DFT results

compound	symmetry	case	method	remark	result	expt.
ZnMgGeO4	Imma, no. 74	-	DFT (PBEsol)	-	mean electron mass 0.27 electron masses	-
La4O4TeS	Cmmm, no. 65	-0.8% biaxial strain parallel to (100)	HSE06 hybrid DFT	-	computed band gap 3.29 eV	-
CuSi	Immm, no. 71	pressure: 10 GPa	HSE06 hybrid DFT	without LO-TO splitting	top optical phonon 485 cm⁻¹	-
Ga2Ti6C	P4/mmm, no. 123	-	PET-MAD-S 1.6 (machine-learned potential)	-	lowest optical phonon at the zone centre (negative if imaginary) 125.9 cm⁻¹	-
GaPd2La	P63/mmc, no. 194	-	WC	-	density of states within about 0.2 eV of the Fermi level 0.525 states/eV per atom	-
ZrTiVN3	Imm2	-	MACE-MPA-0 (machine-learned potential)	-	lowest optical phonon at the zone centre (negative if imaginary) 69.81 cm⁻¹	-
VRhBa2O6	Fm-3m, no. 225	-	DFT (PBEsol)	-	Poisson's ratio (Hill average) 0.285; longitudinal speed of sound in a polycrystal 6.553 km/s; transverse speed of sound in a polycrystal 3.593 km/s; elastic Debye temperature 519.0 K	-
fluorite-type nickel disilicide	-	-	HSE06 hybrid DFT	-	volume 13.0 Å³ per atom	volume = 13.17 Å³/atom (diffraction)
CoW2	Fmmm, no. 69	-	LDA (VWN)	-	density of states within about 0.2 eV of the Fermi level 0.602 states/eV per atom; mean Fermi velocity 4.500 10⁵ m/s	-
ZrPt2S4Te2	P3m1, no. 156	-	HSE06 hybrid DFT	-	density of states within about 0.2 eV of the Fermi level 0.092 states/eV per atom	-
MoWTaP3	R3, no. 146	-	r²SCAN+D3(BJ)-ATM	-	energy of formation -0.74 eV per atom	-
Zr4HfSe10	P-3m1, no. 164	-	rVV10	doubtful: the gap is so narrow that the bands may be inverted	hole mass (harmonic mean over directions) 0.414 m_e	-